First-principles data

DFT-PBEsol predicts that dicalcium germanide (Ca₂Ge) [P6₃/mmc] (at 8 GPa) has a cell volume per atom of 22.2 Å^3/atom. Experimentally, Ca2Ge (P63mc) at ambient pressure has a volume of 31.39 Å³/atom (diffraction).
optB88-vdW gives TaWMo2Se8 [P3m1] (+2% biaxial strain in the (0001) plane, other dimensions held) a near-Fermi-level density of states (DOS, window half-width ≈ 0.4 eV) of 0.195 states/eV per atom.
PET-OMat-S+D3(BJ) (machine-learned potential) gives ordered Ga₀.₁₂₅Al₀.₈₇₅N [P3m1] (at 1.5 GPa) a cell volume per atom of 10.5 Å^3/atom.
DFT-PBEsol gives WGeSi [P4/mmm] a near-Fermi-level density of states (DOS, window half-width ≈ 0.2 eV) of 0.183 states/eV per atom.
DFT-PBE predicts that α-lithium nitride (remark: doubtful) has a total (electronic + ionic) dielectric constant of 11.0. When it is measured, the static permittivity is 10.5 (in the basal plane, infrared reflectivity).
HSE06@PBE predicts that ordered GeS₀.₂₅Se₀.₇₅ [Pm] (-1.5% [010] uniaxial strain) (remark: doubtful: the step to a band edge, which was taken from another method's bands, may not hold here) has a theoretical minimum direct band gap of 1.445 eV.
DFT-PBE gives As2 P2 Zn4 Zr1 [P4/mmm] ((001)-plane biaxial strain: +2%, cell clamped out of plane) a near-Fermi-level density of states (DOS, window half-width ≈ 0.2 eV) of 0.162 states/eV per atom.
DFT-PBE gives Fe4 Mg1 Ni1 O8 [R3m] (+1.12% [112̄0]/[0001] shear strain) (remark: doubtful) a near-Fermi-level density of states (DOS, window half-width ≈ 0.4 eV) of 0.456 states/eV per atom and an energy relative to the unstrained structure of 0.207 meV/atom.
DFT-PBE gives wurtzite MgO [P63mc] (on the lattice of ZnO) a theoretical minimum direct band gap of 3.716 eV. When unstrained MgO (Fm-3m) is measured, the band gap is 7.6 eV.
MACE-MPA-0 (machine-learned potential) predicts that CsNbF6 [R-3] (-1% uniaxial strain along [0001]) (remark: doubtful) has an energy relative to the unstrained structure of 0.191 meV/atom and a uniaxial stress (tension positive) of -0.291 GPa.
DFT-PBEsol gives Al4 O8 Sn1 Zn1 [C2/m] (remark: doubtful) a directional harmonic mean hole mass ⟨1/m_h*⟩⁻¹ of 1.387 m_0.
DFT-PBE predicts that ZrAl2Sn [Pmm2] (-1% uniaxial strain along [100]) has a near-Fermi-level density of states (DOS, window half-width ≈ 0.2 eV) of 0.408 states/eV per atom, a mean carrier speed at the Fermi energy of 4.851 10⁵ m/s, an energy relative to the unstrained structure of 0.882 meV/atom and a uniaxial stress (tension positive) of -1.387 GPa.